1. cubic OY4 (No. 221): LDA (remark: without LO-TO splitting) maximum zone-center phonon frequency (no LO-TO splitting) 295 cm⁻¹
2. hexagonal AgBiMg (No. 186): r2SCAN (remark: without LO-TO splitting) maximum zone-center phonon frequency (no LO-TO splitting) 172 cm⁻¹
3. triclinic AgCdCuS3SeSn (No. 1), +1.5% biaxial strain in the (010) plane: PET-MAD-S 1.6 (machine-learned potential) (remark: without LO-TO splitting) maximum zone-center phonon frequency (no LO-TO splitting) 300 cm⁻¹
4. trigonal Al3CuPd2 (No. 164): PET-OMat-S (machine-learned potential) (remark: without LO-TO splitting) maximum zone-center phonon frequency (no LO-TO splitting) 275 cm⁻¹
5. tetragonal Mg4Se5Zn (No. 87): SevenNet-l3i5 (machine-learned potential) (remark: without LO-TO splitting) maximum zone-center phonon frequency (no LO-TO splitting) 210 cm⁻¹
6. cubic CuHfInPd (No. 216): LDA (remark: without LO-TO splitting) maximum zone-center phonon frequency (no LO-TO splitting) 166 cm⁻¹
7. hexagonal Fe3Pb (No. 194): EAM (force field) (remark: without LO-TO splitting) maximum zone-center phonon frequency (no LO-TO splitting) 215 cm⁻¹
8. 2H-SnS2 (P-3m1), +2.25% shear strain between [1-100] and [0001]: r2SCAN+D3(BJ) (remark: without LO-TO splitting) maximum zone-center phonon frequency (no LO-TO splitting) 345 cm⁻¹ [expt.: unstrained SnS2 (P-3m1): highest zone-centre phonon 339 cm⁻¹ (single crystal, room-temperature far-infrared reflectivity)]
9. cubic AlCo4Nb (No. 216), +1.5% uniaxial strain along [001], other dimensions held: MACE-MPA-0 (machine-learned potential) (remark: without LO-TO splitting) maximum zone-center phonon frequency (no LO-TO splitting) 326 cm⁻¹
10. cubic perovskite BaMoO3, -2% uniaxial strain along [111]: r2SCAN (remark: without LO-TO splitting) maximum zone-center phonon frequency (no LO-TO splitting) 548 cm⁻¹
11. MgHgZnSe3 (P3m1), -3% biaxial strain in the (11-20) plane: HSE06 (remark: without LO-TO splitting) maximum zone-center phonon frequency (no LO-TO splitting) 307 cm⁻¹
12. trigonal FeSc5Te6 (No. 162): r2SCAN (remark: without LO-TO splitting) maximum zone-center phonon frequency (no LO-TO splitting) 225 cm⁻¹
13. tetragonal AgInMn2Te4 (No. 121), -0.75% biaxial strain in the (001) plane: r2SCAN (remark: without LO-TO splitting) maximum zone-center phonon frequency (no LO-TO splitting) 188 cm⁻¹
14. In2Ga3Sb5 (Imm2): PET-OMat-S (machine-learned potential) (remark: without LO-TO splitting) maximum zone-center phonon frequency (no LO-TO splitting) 201 cm⁻¹
15. tetragonal BaSe3 (No. 113), +2.4% uniaxial strain along [100]: PBEsol (remark: without LO-TO splitting) maximum zone-center phonon frequency (no LO-TO splitting) 242 cm⁻¹
16. rhombohedral AlLuS6Y2 (No. 146), on the lattice of Y2ScAlS6: r2SCAN (remark: without LO-TO splitting) maximum zone-center phonon frequency (no LO-TO splitting) 361 cm⁻¹
17. hexagonal Cu3Ir2Pt (No. 187), +0.75% biaxial strain in the (0001) plane: HSE06 (remark: without LO-TO splitting) maximum zone-center phonon frequency (no LO-TO splitting) 228 cm⁻¹
18. monoclinic Ca2N4SnZr (No. 10): r2SCAN (remark: without LO-TO splitting) maximum zone-center phonon frequency (no LO-TO splitting) 623 cm⁻¹
19. FeSi (Pm-3m), +2% biaxial strain in the (001) plane: r2SCAN (remark: without LO-TO splitting) maximum zone-center phonon frequency (no LO-TO splitting) 313 cm⁻¹ [expt.: unstrained FeSi (cubic, P213): highest zone-centre phonon 466 cm⁻¹ (single crystal, 20 K, infrared reflectivity with Kramers-Kronig analysis)]
20. tetragonal GaMgSc2 (No. 123): PET-OMat-S (machine-learned potential) (remark: doubtful: it relaxed to a cell whose proportions differ from the given one's by over 8%; without LO-TO splitting) maximum zone-center phonon frequency (no LO-TO splitting) 302 cm⁻¹
21. cubic CsH6LuRu (No. 216): r2SCAN+D3(BJ)-ATM (remark: without LO-TO splitting) maximum zone-center phonon frequency (no LO-TO splitting) 1757 cm⁻¹
22. monoclinic BiSbTe6Y2 (No. 6): SevenNet-0 (machine-learned potential) (remark: without LO-TO splitting) maximum zone-center phonon frequency (no LO-TO splitting) 140 cm⁻¹
23. rhombohedral AsO6SbSc2 (No. 160), +1.6% biaxial strain in the (10-10) plane: r2SCAN (remark: without LO-TO splitting) maximum zone-center phonon frequency (no LO-TO splitting) 752 cm⁻¹
24. rhombohedral BeHgS4Zn2 (No. 160), +1.5% uniaxial strain along [1-100]: r2SCAN (remark: without LO-TO splitting) maximum zone-center phonon frequency (no LO-TO splitting) 597 cm⁻¹